First-principles data

r2SCAN run on LaCuSe2 in P21/c finished: volume = 23 Å³ per atom [measured: volume = 23.06 Å³/atom (diffraction)]
optB86b-vdW run on Sn3ICl5 in Amm2 finished: volume = 28 Å³ per atom
PBE run on α-KTe finished: volume = 44 Å³ per atom [measured: volume = 43.66 Å³/atom (diffraction)]
r2SCAN run on EuNiSi in I41md finished: volume = 19 Å³ per atom
PBEsol run on K2Co(CO3)2 in #12 finished: volume = 12 Å³ per atom
r2SCAN+rVV10 run on BiMgO2Br in #99 finished: volume = 19 Å³ per atom
r2SCAN run on ScVC2 in P-6m2 finished: volume = 11 Å³ per atom
r2SCAN run on Zr4CoP in I422 finished: volume = 18 Å³ per atom
r2SCAN+D4 run on TaOF3 in #217 finished: volume = 14 Å³ per atom
r2SCAN run on SiAsH in #146 finished: volume = 19 Å³ per atom
r2SCAN run on YbNiH6 in #166 finished: volume = 8 Å³ per atom
r2SCAN+rVV10 run on Hf2Te in #12 finished: volume = 24 Å³ per atom